Computed values

Q: What does the study of doping limits (r2SCAN+rVV10, against HSE06's band edges) give for tetragonal strontium zinc nitride Sr2ZnN2 [I4/mmm, no. 139]?
A: The n-type Fermi-level pinning position below the conduction band edge is -0.91 eV, the p-type doping limit above the VBM is 0.55 eV and the min(n-type doping limit below CBM, p-type doping limit above VBM) is -0.91 eV.

Task: estimate the r2SCAN meta-GGA result for the (010) surface of SrTh3As4 [Pmmm].
Answer: r2SCAN molecular adsorption energy of CO2 -1.90 eV

Q: What does r2SCAN meta-GGA give for the (21-30) face of hexagonal zirconium iron germanide Zr2Fe3Ge [P63/mmc, no. 194]?
A: The vacuum work function is 3.86 eV.

In experiments on Ca2CuO3 (Immm), the band gap is 1.7 eV (electron spectroscopy).
Q: What does r2SCAN+rVV10 give for Ca2CuO3 [Immm]?
A: The computed band gap Eg is 1.14 eV.